First-principles data

L21 Ni2TiIn
functional: r²SCAN+D4
E_f: -0.38 eV/atom
expt.: formation enthalpy = -114 kJ/mol (298 K, direct reaction calorimetry)